- BeGeN2 in Pna21: HSE06 atomic volume 9.1 Å³ per atom
- SrAg8Al4 in I4/mmm: r²SCAN atomic volume 18.2 Å³ per atom
- Cs2Pd2Sn in R-3m: r²SCAN+rVV10 atomic volume 41.8 Å³ per atom
- HgZnTeS in R3m: r²SCAN atomic volume 27.1 Å³ per atom
- InTeCl in P21/c: r²SCAN+rVV10 atomic volume 30.9 Å³ per atom
- Sc6As5Te in P63/mmc: r²SCAN atomic volume 21.3 Å³ per atom
- Au4Se5S in Pmmn: r²SCAN atomic volume 22.9 Å³ per atom
- Bi3O3S in R-3: r²SCAN atomic volume 20.2 Å³ per atom
- Zr8C4O3 in C2/m: r²SCAN atomic volume 13.4 Å³ per atom
- ZnIn2Se2S2 in P-42m: r²SCAN+rVV10 atomic volume 25.3 Å³ per atom
- thortveitite-type Cd2As2O7 in C2/m: r²SCANh atomic volume 13.7 Å³ per atom [measured: volume 13.55 Å³/atom (293 K, diffraction)]
- Cu4TiTe4 in I-42m: r²SCAN atomic volume 23.8 Å³ per atom
- RbHfF5 in Cmce: r²SCAN atomic volume 14.9 Å³ per atom [measured: RbHfF5 (P21/c): volume 14.90 Å³/atom (diffraction)]
- Li4Ti5V3O16 in Cm: r²SCAN+U atomic volume 10.2 Å³ per atom
- rhombohedral Y2Fe17: r²SCAN atomic volume 13.8 Å³ per atom
- dimorphite (As4S3) in Pnma: r²SCAN+rVV10 atomic volume 26.5 Å³ per atom [measured: volume 26.28 Å³/atom (diffraction)]
- Sc4ZnIn3 in P4/mmm: r²SCAN atomic volume 21.4 Å³ per atom
- BiTh2N2 in I4/mmm: r²SCAN atomic volume 23.5 Å³ per atom [measured: volume 22.62 Å³/atom (diffraction)]
- La3In5O12 in Ia-3d: r²SCAN0 atomic volume 14.7 Å³ per atom
- HgCd3S4 in Pmn21: HSE06 atomic volume 25.6 Å³ per atom
- YSbTe in P4/nmm: r²SCAN+rVV10 atomic volume 27.9 Å³ per atom
- Zr5In2C3 in R-3m: r²SCAN atomic volume 17.4 Å³ per atom
- Lu3Al5O12 garnet: r²SCAN0 atomic volume 10.4 Å³ per atom
- MgHgSn2P4 in I-4: r²SCAN atomic volume 25.2 Å³ per atom